{"formula": "rhombohedral ordered CdSe0.5Te0.5", "sg": "No. 166", "xc": "DFT (PBEsol)", "volume [Å³/atom]": 24.8}
{"formula": "Nb3Mo2CN4", "sg": "Amm2", "case": "+0.75% biaxial strain in the (001) plane", "xc": "SevenNet-0 (machine-learned potential)", "volume [Å³/atom]": 11.0}
{"formula": "W3MoSi8", "sg": "C2/m", "case": "at 8 GPa", "xc": "SevenNet-0 (machine-learned potential)", "volume [Å³/atom]": 13.2}
{"formula": "ilmenite AgSbO3", "sg": "R-3", "xc": "DFT-LDA", "volume [Å³/atom]": 13.4, "measured": "AgSbO3 (Fd-3m): volume = 13.44 Å³/atom (298 K, diffraction)"}
{"formula": "SiSn", "sg": "Fm-3m", "xc": "r2SCAN meta-GGA", "volume [Å³/atom]": 22.2}
{"formula": "rock-salt cadmium monosulfide", "xc": "DFT (PBE)", "volume [Å³/atom]": 20.8, "measured": "CdS (F-43m): volume = 24.81 Å³/atom (diffraction)"}
{"formula": "hexagonal NbAg", "sg": "No. 187", "xc": "SevenNet-0 (machine-learned potential)", "volume [Å³/atom]": 18.0}
{"formula": "wurtzite boron monophosphide", "case": "-3% axial strain in the [11-20] direction", "xc": "DFT (PBE)", "volume [Å³/atom]": 11.5, "measured": "unstrained BP (F-43m): volume = 11.68 Å³/atom (diffraction)"}